DFT results

Formula, Space group, Case, Functional, Remark, Result, measured
La2RhTe, No. 166, -, PET-OMat-S (machine-learned potential), -, formation enthalpy -1.12 eV atom⁻¹, -
MgHg3Te4, P-43m, -, TPSS, -, V/N 36.0 Å³/atom, -
ordered Sn0.5Si0.5Pb, No. 160, -, PET-OMat-S (machine-learned potential), doubtful: the cell and its end members may not have kept one structure, SnSi3–SnPb3 mixing energy (R3m endmembers as reference) 134.1 meV per atom, -
Cd2Zn3S2Te3, No. 160, +2.4% biaxial strain in the (0001) plane, DD-RSH-CAM, -, calculated bandgap 1.36 eV, -
hexagonal hafnium diboride, -, +1.5% biaxial strain in the (10-10) plane, DFT (r2SCAN), -, c-axis lattice parameter 3.533 angstrom; D_calc 10.93 g/cm3; mean nearest-neighbor separation 2.042 angstrom; shortest center-to-vertex distance in the Hf coordination polyhedron 2.525 angstrom; longest center-to-vertex distance in the Hf coordination polyhedron 2.542 angstrom; ε⊥ (normal to the (10-10) plane) -0.424 %, "unstrained HfB2 (AlB2 type, P6/mmm): density = 11.2 g/cm³ (X-ray density); unstrained HfB2 (P6/mmm): a = 3.14, c = 3.48 Å (diffraction)"
SrGaAlTe4, No. 125, -, r2SCAN+D3(BJ), -, calculated direct band gap 1.085 eV, -
Ca3MgO4, No. 65, -1.6% uniaxial strain along [001], DFT (r2SCAN), -, E_strained − E_unstrained 2.057 meV per atom; uniaxial normal stress (compression negative) -3.265 GPa, -
anatase (titanium(IV) oxide), -, -, DFT (LDA), -, mean electronic dielectric constant ε∞ 6.735; long-wavelength refractive index n∞ averaged over polarisation directions 2.595; birefringence (ne − no) -0.109, "electronic permittivity = 6.25 (anatase, single crystal, from square of refractive index), refractive index = 2.554 (anatase, at 589 nm), size of the birefringence = 0.073 (anatase, at 589 nm, uniaxial negative)"